Calculated properties

* HgPbO3 (space group R32): r²SCAN lattice parameter a 5.842 angstrom, c 14.87 angstrom, calculated density 10.33 g/cm3, nearest-neighbor distance averaged over all atoms 2.212 angstrom, shortest bond length from Hg to its first coordination sphere 2.259 angstrom, longest Hg bond length in the first coordination shell 2.259 angstrom
* Zr10V3Ge (space group P63/mmc): GGA-PBE lattice parameter a 8.694 angstrom, c 8.917 angstrom
* cubic AlRuNbTi (space group #216), at 2.5 GPa: GGA-PBE lattice parameter a 6.305 angstrom, calculated density 7.124 g/cm3, nearest-neighbor distance averaged over all atoms 2.730 angstrom, shortest bond length from Ti to its first coordination sphere 2.730 angstrom, longest Ti bond length in the first coordination shell 2.730 angstrom, volume strain εV -1.417 %
* monoclinic yttrium oxyorthogermanate (space group #15), biaxial ε∥ = +2.4%, (100) plane: GGA-PBEsol lattice parameter a 14.63 angstrom, unit-cell edge length b 6.963 angstrom, c 10.64 angstrom, calculated density 4.774 g/cm3, nearest-neighbor distance averaged over all atoms 1.924 angstrom, shortest bond length from Y to its first coordination sphere 2.199 angstrom [expt.: Y2GeO5 (C2/c): b = 6.829 Å (300 K, powder XRD, on the paper's own axes); unstrained Y2GeO5 (phase not stated): density = 4.83 g/cm³]
* orthorhombic Al₂GaB₂As₅ (space group #44), uniaxial [100] strain of -3%: r²SCAN lattice parameter a 3.612 angstrom, unit-cell edge length b 3.738 angstrom, c 27.49 angstrom, calculated density 4.651 g/cm3, nearest-neighbor distance averaged over all atoms 2.266 angstrom, shortest bond length from As to its first coordination sphere 2.142 angstrom
* tetragonal BeLiP (space group #129), biaxial ε∥ = +1.5%, (001) plane: GGA-PBE lattice parameter a 3.659 angstrom, c 5.956 angstrom, calculated density 1.954 g/cm3, nearest-neighbor distance averaged over all atoms 2.351 angstrom, shortest bond length from P to its first coordination sphere 2.242 angstrom, longest P bond length in the first coordination shell 2.242 angstrom [expt.: unstrained BeLiP (anti-PbFCl type, P4/nmm): a = 3.617, c = 6.032 Å, density = 1.98 g/cm³]
* orthorhombic ZrY₂O₅ (space group #62), uniaxial [001] strain of +1%: GGA-PBEsol lattice parameter a 10.57 angstrom, unit-cell edge length b 3.690 angstrom, c 11.54 angstrom, calculated density 5.151 g/cm3, nearest-neighbor distance averaged over all atoms 2.118 angstrom, shortest bond length from O to its first coordination sphere 1.955 angstrom
* orthorhombic Nb₄CN₃ (space group #25), at 3 GPa: GGA-PBE lattice parameter a 2.976 angstrom, unit-cell edge length b 5.723 angstrom, c 5.144 angstrom, calculated density 8.067 g/cm3, nearest-neighbor distance averaged over all atoms 2.226 angstrom, shortest bond length from Nb to its first coordination sphere 2.220 angstrom